* F₅VZn [C2/c, #15], neutral Znᵢ defect, 28-atom supercell: r2SCAN meta-GGA total spin moment ms of the cell 10 μ_B, largest single-site spin moment (m_max) 2.089 μ_B
* Cd₄Mg₂SeTe₅ [P3m1, #156]: DD-r2SCANH calculated widest band gap in the vicinity of the Fermi level 1.880 eV, calculated occupied-unoccupied gap 1.880 eV
* BaSr₂Zn [P4/mmm, #123]: optB88-vdW (remark: doubtful: it includes the strain energy of another functional's geometry) E_form -0.03 eV/atom
* Ag₂BaSb₂ [P4/nmm, #129]: r2SCAN meta-GGA lattice parameter a 4.818 Å, cell length c 11.76 Å, mass density 7.258 g cm⁻³, average nearest-neighbor distance ⟨dNN⟩ 2.972 Å, shortest interatomic contact 2.738 Å
* gamma-N₃Nb₄, Mg_Nb defect (5-fold site), x_Mg = 5%: GGA-PBEsol density of states within about 0.4 eV of the Fermi energy 0.408 states/eV per atom
* (100) AgCu₂Ni surface [I4/mmm, #139], film thickness 5.6 Å: WC (remark: doubtful: it includes the strain energy of another functional's geometry) surface energy σ 1.96 J m-2
* Te3SeO8 [C2]: GGA-PBEsol average high-frequency dielectric constant 5.968, direction-averaged n(0) 2.443
* SiGe [P-1], neutral Li interstitial, 32-atom cell, Si-rich: r2SCAN meta-GGA (remark: doubtful: it includes the strain energy of another functional's geometry) E_form 0.41 eV
* (100) GeIn₄S₃ surface [Pmmn, #59], film thickness 5.5 Å: r2SCAN meta-GGA calculated min. direct gap 0.934 eV
* LiFeSn2O6 [R3]: HSE06 hybrid DFT net magnetization 0.50 μB per atom
* (10-10) PPdSc surface [P-62m, #189], film thickness 22.6 Å: HSE06 hybrid DFT density of states within about 0.2 eV of the Fermi energy 0.206 states/eV per atom
* TiPt4Pd3Si8 [Pm], neutral Si vacancy (site 7 of 8), 32-atom cell: HSE06 hybrid DFT density of states within about 0.4 eV of the Fermi energy 0.273 states/eV per atom
* PdPt₉Ti₂ [P4/mmm, #123]: r2SCAN meta-GGA lattice parameter a 3.915 Å, cell length c 11.81 Å
* (010) As₂Cr surface [Cmc2₁, #36], film thickness 11.3 Å: rSCAN E_vac − EF 5.01 eV
* (11-20) ordered Cd₀.₂₅Zn₀.₇₅S surface [R3m, #160], film thickness 5.8 Å: HISS calculated bandgap energy 3.84 eV [measured: Cd0.25Zn0.75S (alloy, P63mc): band gap 3.2 eV (film, optical absorption)]
* YTi2Ga2 [I4/mmm]: SCAN+rVV10 (remark: doubtful: it includes the strain energy of another functional's geometry) E_form -0.57 eV/atom
* RhAl3 [P63/mmc], Ga substituting for Al (3-fold site), 1 in 24: r2SCAN meta-GGA density of states within about 0.4 eV of the Fermi energy 0.194 states/eV per atom
* (101) Ga₄HfV₂ surface [I4/mmm, #139], film thickness 4.0 Å: HSE06 hybrid DFT density of states within about 0.2 eV of the Fermi energy 0.722 states/eV per atom
* (110) Fe₄NbPt₅ surface [P4/mmm, #123], film thickness 7.7 Å: GGA-PBEsol E_vac − EF 4.93 eV
* (110) AuCu₄ surface [I4/m, #87], film thickness 8.3 Å: GGA-PBEsol (remark: doubtful) density of states within about 0.2 eV of the Fermi energy 0.345 states/eV per atom
* Mo₄Si₁₀V [I4/mmm, #139], Sb_Si defect (site 5 of 5), x_Sb = 10%: TM density of states within about 0.4 eV of the Fermi energy 0.192 states/eV per atom
* Bi₂GaTi₃Zr₃ [P-62m, #189]: GGA-PBEsol density of states within about 0.4 eV of the Fermi energy 0.572 states/eV per atom
* O₄ScTa [P2/m, #10]: rVV10 k at 193 nm 0.884
* Ti4Ru [R-3m], (11-20) surface, 6.6 Å film: r2SCAN meta-GGA average nearest-neighbor distance ⟨dNN⟩ 2.563 Å, slab thickness d between the centres of the outermost atoms 4.645 Å, shortest interatomic contact 2.521 Å